With rev-vdW-DF2, we obtain for In2NP (P-6m2) a mean atomic volume of 21.5 A^3/atom.
With WC, we obtain for MnS2 (Fd-3m) a magnetic moment per atom of 0.93 μB per atom.
Calculations on a 2D slab of WSSe with HSE06@PBE yield a theoretical band gap of 2.26 eV.
Calculations on rhombohedral LuCr3B4O12 (R32) with PBE+U yield a mean atomic volume of 10.0 A^3/atom.
With vdW-DF-cx, we obtain for trigonal Pb2Si6CGe7 (P3m1) (at 1 GPa) a DOS within ~0.4 eV of EF of 0.208 states/eV per atom.
Measurements on HfO2 (P21/c) find a shear modulus of 109.2 GPa (powder, sonic resonance at room temperature). Measurements on HfO2 (monoclinic, P21/c) find a Young's modulus of 240 GPa (298 K). With PET-OMAD-S (machine-learned potential), we obtain for cubic hafnium dioxide a Hill shear modulus of 132.2 GPa, a Young's modulus (Voigt–Reuss–Hill average) of 341.2 GPa and a ΔE (vs. P21/c phase) of 68.85 meV atom⁻¹.
With PBE0@PBE, we obtain for double perovskite Ba2MgWO6 (Fm-3m) (-4.5% uniaxial strain along [001], other dimensions held) a theoretical direct band gap of 5.427 eV.
Calculations on tetragonal LuSiGeNbO8 (I-4m2) with DFT-LDA (remark: without LO-TO splitting) yield a highest phonon wavenumber at q = 0 (without LO–TO splitting) of 1045 cm⁻¹.